When unstrained SiO2 (P3221) is measured, the volume is 12.55 Å³/atom (diffraction). PET-OMAD-S (machine-learned potential) predicts that alpha-quartz silica (biaxial ε∥ = -1.2%, (0001) plane) has a cell volume per atom of 12.6 A^3/atom.

r2SCAN gives B19 MoPt a cell volume per atom of 15.1 A^3/atom.

Experimentally, unstrained AuGa2 (Fm-3m) has a volume of 18.57 Å³/atom (diffraction). r2SCAN predicts that fluorite-type AuGa2 (-1.2% [001] uniaxial strain) has a cell volume per atom of 18.9 A^3/atom.

In experiments on YPt2 (Fd-3m), the volume is 18.12 Å³/atom (diffraction). PET-OMat-S (machine-learned potential) predicts that C15 YPt2 has a cell volume per atom of 18.9 A^3/atom.

In experiments on Si (Fd-3m), the volume is 20.02 Å³/atom (300 K, diffraction). modified Tersoff (force field) predicts that hexagonal diamond silicon has a cell volume per atom of 20.1 A^3/atom.

AM05 predicts that BeTe [F-43m] has a cell volume per atom of 22.2 A^3/atom.

PBEsol gives boron subphosphide [R-3m] (biaxial ε∥ = -1.2%, (0001) plane) a cell volume per atom of 8.5 A^3/atom.

When MoP (P-6m2) is measured, the volume is 14.35 Å³/atom (diffraction). PET-OMAD-S (machine-learned potential) gives hexagonal molybdenum phosphide a cell volume per atom of 14.1 A^3/atom.

optB88-vdW gives NbMo [Pm-3m] a cell volume per atom of 16.9 A^3/atom.

PBEsol predicts that AlBN2 [R3m] (biaxial ε∥ = +1.6%, (0001) plane) has a cell volume per atom of 8.4 A^3/atom.

rSCAN gives SnGeSSe [R3m] (biaxial ε∥ = +3%, (0001) plane) a cell volume per atom of 24.9 A^3/atom.

PBEsol gives NaLiCl2 [P4/mmm] a cell volume per atom of 19.4 A^3/atom.

PET-OMAD-S (machine-learned potential) predicts that AlBP2 [P3m1] has a cell volume per atom of 15.7 A^3/atom.

Measurements on TiC (Fm-3m) at ambient pressure find a volume of 10.13 Å³/atom (diffraction). AM05 gives rock-salt titanium carbide (9 GPa) a cell volume per atom of 9.6 A^3/atom.

As measured, Rb2PtCl6 (Fm-3m) has a volume of 26.81 Å³/atom (diffraction). PBEsol gives vacancy-ordered double perovskite rubidium hexachloroplatinate [Fm-3m] a cell volume per atom of 26.8 A^3/atom.

PBE predicts that Ir2RhPt [I4/mmm] has a cell volume per atom of 14.6 A^3/atom.

Experiment gives unstrained IrO2 (P42/mnm) a volume of 10.68 Å³/atom (diffraction). MACE-MPA-0 (machine-learned potential) predicts that rutile-type iridium oxide (biaxial ε∥ = +2.4%, (001) plane) has a cell volume per atom of 11.4 A^3/atom.

Experimentally, BaAu2 (P6/mmm) has a volume of 27.44 Å³/atom (diffraction). r2SCAN gives BaAu2 [P6/mmm] a cell volume per atom of 28.4 A^3/atom.

PET-MAD-S 1.6 (machine-learned potential) predicts that YGaN2 [P-4m2] (biaxial ε∥ = +1.5%, (110) plane) has a cell volume per atom of 14.7 A^3/atom.

PET-OMAD-S (machine-learned potential) predicts that HfTi3 [Pm-3m] has a cell volume per atom of 17.9 A^3/atom.

Measurements on unstrained CdTe (F-43m) find a volume of 34.01 Å³/atom (diffraction). r2SCAN predicts that cadmium telluride (biaxial ε∥ = -1.5%, (001) plane) has a cell volume per atom of 34.9 A^3/atom.

Experiment gives unstrained AlH3 (Pnnm) a volume of 9.52 Å³/atom (293 K, diffraction). LDA gives AlH3 [R-3c] (-1% biaxial strain in the (10-10) plane) a cell volume per atom of 7.6 A^3/atom.

In experiments on LuBi2O4Cl (P4/mmm), the volume is 16.18 Å³/atom (diffraction). r2SCAN predicts that LuBi2O4Cl [P4/mmm] has a cell volume per atom of 16.4 A^3/atom.

In experiments on BaO2 (I4/mmm), the volume is 16.52 Å³/atom (diffraction). PET-MAD-S 1.6 (machine-learned potential) gives tetragonal barium peroxide a cell volume per atom of 16.5 A^3/atom.